First-principles data

formula & symmetry & case & functional & remark & formation enthalpy [eV/atom] & expt. \\
\hline
C₃N₃Ru₂Ti₄ & #6 & - & DFT (PBE) & - & -0.60 & - \\
GaAlTe2 & P3m1 & sheet, 1 layer & PBE+D3(BJ) & - & -0.24 & - \\
Ta6CN2 & P-31m & - & DFT (PBE) & - & -0.82 & - \\
Al₂Hf₂NiTi₃Zr & #6 & - & DFT (LDA) & - & -0.29 & - \\
gamma-silicon nitride & - & - & PBE+D3(BJ) & doubtful: it includes the strain energy of another functional's geometry & -1.18 & formation enthalpy = -776 kJ/mol (powder, oxide melt drop solution calorimetry) \\
AsPTa & #12 & - & DFT (PBE) & - & -0.57 & - \\
P₂Ru₂Y & #139 & - & r²SCAN+SOC & doubtful: it includes the strain energy of another functional's geometry & -1.14 & - \\
Ge₂S₅Sc₂ & #164 & 2D slab, 1 ML & DFT (r2SCAN) & doubtful: it includes the strain energy of another functional's geometry & -1.23 & - \\
MoSi₈Ti₂V & #21 & - & DFT (PBEsol) & - & -0.61 & - \\
AlInO₃ & #155 & - & DFT (PBEsol) & - & -2.28 & - \\
Mo₂S₃Se₃W & - & 2D slab & MACE-MPA-0 (machine-learned potential) & - & -0.75 & - \\
Na₉P₂Sb & #71 & - & PET-MAD-S 1.6 (machine-learned potential) & - & -0.46 & - \\